Calculated properties

| Compound | Symmetry | Functional | Elastic stiffness coefficient c$_{33}$ [GPa] | Elastic stiffness coefficient c$_{44}$ [GPa] | Elastic stiffness coefficient c$_{66}$ [GPa] | lab value |
|---|---|---|---|---|---|---|
| AlB2-type CrB$_{2}$ | - | revPBE | 403 | 144 | 227 | C33 = 343.3 GPa (single crystal, 300 K, rectangular parallelepiped resonance), C44 = 143.1 GPa (single crystal, 300 K, rectangular parallelepiped resonance), C66 = 233.2 GPa (single crystal, 300 K, rectangular parallelepiped resonance) |
| GdAlO3 perovskite | Pnma | HSE06+D3 | 416 | 156 | 167 | - |
| B2 CuZn | - | r2SCAN+rVV10 | 154 | 103 | 103 | C44 = 82.4 GPa (experiment) |
| TbN | Fm-3m | rVV10 | 325 | 116 | 116 | - |
| Mg$_{2}$Si | Fm$\bar{3}$m, No. 225 | r2SCAN+D3 | 132 | 52.7 | 52.7 | C44 = 46.4 GPa (sound velocities) |
| KTaO$_{3}$ | Pm$\bar{3}$m, No. 221 | r2SCAN+D4 | 468 | 108 | 108 | C44 = 109 GPa (cubic, single crystal, 298 K) |
| HoMnO3 | P63cm | SCAN | 346 | 104 | 60.3 | - |
| Nb | Im-3m | AM05 | 265 | 19.0 | 19.0 | C44 = 28.69 GPa (298 K, ultrasonic pulse superposition) |
| LiSrAlF$_{6}$ | P$\bar{3}$1c, No. 163 | PBE+D3 | 98.2 | 43.0 | 31.4 | - |
| cubic SrF$_{2}$ | - | HSE | 124 | 31.0 | 31.0 | C44 = 32.91 GPa (fluorite, single crystal, 77 K, ultrasonic) |
| YAB (YAl3(BO3)4) | R32 | GGA-PBEsol | 258 | 69.3 | 96.0 | C33 = 270.9 GPa (295 K, ultrasonic pulse-echo), C44 = 74.9 GPa (295 K, ultrasonic pulse-echo) |
| A-La$_{2}$O$_{3}$ | - | vdW-DF2 | 126 | 53.0 | 37.7 | - |
| xenotime TbPO$_{4}$ | - | AM05 | 366 | 70.1 | 17.0 | - |
| chalcopyrite CuAlS$_{2}$ | - | vdW-DF3-opt2 | 117 | 48.1 | 47.4 | - |
| geversite (PtSb$_{2}$) | - | LAK | 206 | 48.6 | 48.6 | C44 = 59 GPa (pyrite, single crystal, 298 K, ultrasonic pulse-echo) |
| α-LiAlSi$_{2}$O$_{6}$ | - | revPBE+D3 | 268 | 97.0 | 80.2 | - |